Simulation summary

Task: estimate the AM05 result for Mo3Al5 (Fmm2) (on the lattice of Ti3Al5).
Answer: calculated band gap 0.0 eV

Task: estimate the DFT-PBEsol result for BaCaMg2In2 (P-3m1).
Answer: bulk modulus 32 GPa

Q: What does DFT-r2SCAN give for rhombohedral Al7P4As3 (R3m, no. 160)?
A: The lowest optical phonon at the zone centre (negative if imaginary) is 49.09 cm⁻¹, the mean electronic relative permittivity is 7.687, the long-wavelength refractive index (mean over directions) is 2.772 and the birefringence (extraordinary less ordinary index) is 0.001.

Q: What does DFT-HSE06 give for cubic InAl3Sb4 (P-43m, no. 215)?
A: The calculated band gap is 1.5 eV.

Q: What does HSE12 give for ZrO2 (P42/nmc) (+2% uniaxial strain along [001], other dimensions held)?
A: The calculated band gap is 6.3 eV.
Experimentally, unstrained ZrO2 (tetragonal, P42/nmc) has a band gap of 5.8 eV.

Q: What does HSE12 give for trigonal LaPtSbO6 (P312, no. 149)?
A: The calculated band gap is 4.7 eV.

Task: estimate the DFT-r2SCAN result for tetragonal Cs2CaCl2I2 (I4/mmm, no. 139) (uniaxial [100] strain of +3%).
Answer: energy relative to the unstrained cell 3.409 meV/atom and uniaxial stress, positive in tension 0.856 GPa

Task: estimate the optB88-vdW result for trigonal InAl2N3 (P-3m1, no. 164) (uniaxial [11-20] strain of +1.6%).
Answer: energy relative to the unstrained cell 2.665 meV/atom and uniaxial stress, positive in tension 5.438 GPa

Q: What does DFT-r2SCAN give for monoclinic CaAu2SiSTe3 (Cm, no. 8) (remark: doubtful)?
A: The hole mass (harmonic mean over directions) is 0.376 m_e.

Q: What does DFT-HSE06 give for WRuCu2 (Cmcm)?
A: The volume is 13 Å³ per atom.

Q: What does DFT-HSE06 give for AlB2-type ScZn2 (-3% equibiaxial strain in (0001))?
A: The calculated band gap is 0.0 eV.

Q: What does GAM give for tetragonal Mo4CoSi (I422, no. 97)?
A: The volume is 14 Å³ per atom.

Task: estimate the DFT-PBEsol result for orthorhombic HfMg5 (Cmmm, no. 65) (remark: without LO-TO splitting).
Answer: top optical phonon 259 cm⁻¹

Q: What does PET-OMat-S (machine-learned potential) give for orthorhombic YRhNi (Imma, no. 74)?
A: The shear modulus (Hill average) is 49.67 GPa, the Young's modulus (Hill average) is 132.2 GPa, the Poisson's ratio (Hill average) is 0.331, the longitudinal speed of sound in a polycrystal is 4.850 km/s, the transverse speed of sound in a polycrystal is 2.438 km/s and the elastic Debye temperature is 319.1 K.

Task: estimate the DFT-PBEsol result for tetragonal MoV2N (P4/nmm, no. 129).
Answer: energy of formation -0.4 eV per atom

Task: estimate the SevenNet-l3i5 (machine-learned potential) result for cubic MnGa12 (Im-3, no. 204).
Answer: bulk modulus 50 GPa

Q: What does DFT-r2SCAN give for cubic Zn2Ge (Fm-3m, no. 225)?
A: The lattice constant a is 5.958 Å, the density is 6.389 g/cm³, the mean distance to the nearest neighbour is 2.580 Å and the mean distance from Zn to its 4 nearest neighbours is 2.580 Å.

Task: estimate the DFT-HSE06 result for orthorhombic ZnIn2O4 (zinc indate) (Cmcm, no. 63).
Answer: calculated smallest direct gap 2.475 eV

Task: estimate the MACE-MPA-0 (machine-learned potential) result for rhombohedral CaAg4P2 (R-3m, no. 166).
Answer: elastic constant C44 21.15 GPa, Poisson's ratio (Hill average) 0.370, longitudinal speed of sound in a polycrystal 3.678 km/s, transverse speed of sound in a polycrystal 1.671 km/s and elastic Debye temperature 209.8 K

Q: What does vdW-DF-C09 give for B19 nitinol?
A: The mean Fermi velocity is 2.720 10⁵ m/s.

Task: estimate the DD-r2SCANH result for trigonal cesium nonachlorodibismuthate (P-3m1, no. 164).
Answer: calculated smallest direct gap 5.268 eV
As measured, Cs3Bi2Cl9 (Pnma) has a smallest direct gap of 4.42 eV (295 K, continuum onset).

Task: estimate the CHGNet 0.3.0+D3(BJ) (machine-learned potential) result for davemaoite (calcium metasilicate) (Pm-3m, no. 221) (+1.5% equibiaxial strain in (110)) (remark: without LO-TO splitting).
Answer: top optical phonon 639 cm⁻¹

Q: What does DFT-HSE06 give for cubic TiMo2Pt (F-43m, no. 216) (remark: doubtful: it includes the strain energy of another functional's geometry)?
A: The energy of formation is -0.2 eV per atom.

Q: What does DFT-PBEsol give for alpha-AgGaO2 (R-3m)?
A: The energy of formation is -1.3 eV per atom.